{"formula": "PtZn3", "sg": "C2/m", "case": "neutral Pt-on-Zn antisite defect (PtZn) (site 3 of 3), 32-atom cell, Pt-rich growth conditions", "xc": "AM05", "remark": "doubtful: it includes the strain energy of another functional's geometry", "E_f [eV]": -1.05}
{"formula": "Rb2Cd2OSe2", "sg": "C2/m", "case": "(010) facet, thickness t = 8.5 Å", "xc": "r²SCAN", "calculated E_g [eV]": 1.93}
{"formula": "Sr4Ni4SbAs3N2", "sg": "P1", "xc": "MACE-MPA-0 (machine-learned potential)", "formation energy [eV/atom]": -0.65}
{"formula": "Sc3In2Al", "sg": "P4/mmm", "case": "Cd substitutional on In (CdIn), on 1 of 8 sublattice sites", "xc": "r²SCAN", "length of lattice vector a [Å]": 3.172, "unit cell dimension c [Å]": 12.66, "average distance from the impurity site to the 12 nearest atoms [Å]": 3.138, "per-atom volume change ΔV/V_0 [%]": -0.198}
{"formula": "V3Mo2", "sg": "R-3m", "xc": "r²SCAN", "length of lattice vector a [Å]": 4.245, "unit cell dimension c [Å]": 13.57, "mass density [g cm⁻³]": 8.110, "average nearest-neighbor distance [Å]": 2.597, "minimum distance between any two atoms [Å]": 2.591}
{"formula": "Cd4S3Te", "sg": "Pm", "case": "neutral Cd vacancy (VCd) (site 2 of 4), 32-atom simulation cell, with respect to the elemental phases", "xc": "AM05", "remark": "doubtful: it includes the strain energy of another functional's geometry", "E_f [eV]": 3.45}
{"formula": "NbVSb4", "sg": "Cm", "xc": "r²SCAN", "minimum distance between any two atoms [Å]": 2.738}
{"formula": "Ti2Cl3I3", "sg": "Amm2", "case": "neutral Xe in an interstitial position (Xe_i), 32-atom supercell", "xc": "rVV10", "largest displacement of a host atom [Å]": 1.312}
{"formula": "Cd3ZnO4", "sg": "Pmn21", "case": "Hg substitutional on Zn (HgZn), on 1 of 4 sublattice sites", "xc": "B3LYP", "calculated largest spacing between adjacent energy levels near the Fermi level [eV]": 1.433, "calculated HOMO-LUMO energy gap ΔE_HL [eV]": 1.433, "lab value": "undoped Cd3ZnO4 (alloy, Fm-3m): optical gap = 2.8 eV"}
{"formula": "LaHfGe3", "sg": "P63/mmc", "case": "(11-20) facet, thickness t = 9.6 Å", "xc": "r²SCAN", "specific surface energy [J m⁻²]": 1.36}
{"formula": "W4Rh5Zn", "sg": "P4/mmm", "case": "(101) facet, thickness t = 10.9 Å", "xc": "r²SCAN+SOC", "remark": "doubtful: it includes the strain energy of another functional's geometry", "specific surface energy [J m⁻²]": 3.01}
{"formula": "NpOS", "sg": "P4/nmm", "case": "P substitutional on S (PS), on 1 of 8 sublattice sites", "xc": "GGA-PBEsol", "length of lattice vector a [Å]": 3.735, "unit cell dimension c [Å]": 6.606, "average distance from the impurity site to the 13 nearest atoms [Å]": 3.015, "per-atom volume change ΔV/V_0 [%]": -0.274}